Simulation summary

compound  space group  case  method  remark  atomic volume [Å^3/atom]  experimental value
Heusler MnCo2Si  Fm-3m, cubic  -1.6% (001) biaxial strain  PET-OMat-S (machine-learned potential)  -  11.0  unstrained MnCo2Si (Fm-3m): volume 11.09 Å³/atom (diffraction)
tetragonal Cr3FeCo4  I4/mmm, tetragonal  -3% (001) biaxial strain  PET-OMat-S (machine-learned potential)  -  10.4  -
trigonal FePtF6  P-31c, trigonal  alternating spin-up and spin-down (0001) planes  r²SCAN  doubtful  12.5  -
orthorhombic ordered Mg6AgAl0.5Ga0.5  Cmmm, orthorhombic  +0.5% (001) biaxial strain  GGA-PBEsol  -  20.5  -
Lu2ScNbO7  Cmcm  -  GGA-PBEsol  -  12.0  -
SnGeBi4Se8  R3m  -  r²SCAN-L  -  32.3  -
rhombohedral CuIn2Bi  R3m, rhombohedral  -  SevenNet-0 (machine-learned potential)  -  25.2  -
orthorhombic KCu2AsO4  I222, orthorhombic  -  MACE-MPA-0 (machine-learned potential)  -  15.5  -
trigonal Ta2MoSi2C5  P3m1, trigonal  P3m1 configuration, 0% heteroatomic pairs  GGA-PBEsol  -  12.1  -
LaCN2Cl  P21/m  -3.6% biaxial strain in the (001) plane  MACE-MPA-0 (machine-learned potential)  -  15.6  unstrained LaCN2Cl (P21/m): volume 15.92 Å³/atom (diffraction)
cubic PuMg2  Fd-3m, cubic  -  r²SCAN  -  26.1  -
Hf6Co4Cu5Au  Amm2  at 8 GPa  r²SCAN  -  14.8  -
orthorhombic In3GaAl2Sb6  C222, orthorhombic  -  GGA-PBEsol  -  31.7  -
gamma-N  -  -  rev-vdW-DF2  -  21.4  -
monoclinic SrLaAgSe3  C2/m, monoclinic  +1.5% (010) biaxial strain  HSE  -  28.8  -
tetragonal Zr2FeIr2CoAl2  P-4m2, tetragonal  -  r²SCAN  -  14.9  -
rhombohedral ordered InP0.2As0.8  R-3m, rhombohedral  -  GGA-PBEsol  -  22.1  -
USb  Pm-3m  -  r²SCAN  -  26.6  USb (Fm-3m): volume 29.45 Å³/atom (diffraction)
rhombohedral ordered Cd0.8Hg0.2Se0.4Te0.6  R3m, rhombohedral  +2.4% uniaxial strain parallel to [11-20]  r²SCAN  -  33.0  -
M-Nb2O5  I4/mmm, tetragonal  -  GGA-PBEsol  -  14.1  volume 14.29 Å³/atom (diffraction)
tetragonal Pd2CoNiGe2  P-4m2, tetragonal  -  r²SCAN  -  13.5  -
C5FeSe5  C2/c  -  r²SCAN+rVV10  -  24.6  -
orthorhombic Ni4V2Ge5  Ibam, orthorhombic  -  GGA-PBEsol  -  13.4  -
tetragonal Ru4CuGa5  P4/mmm, tetragonal  -  SG4  -  13.3  -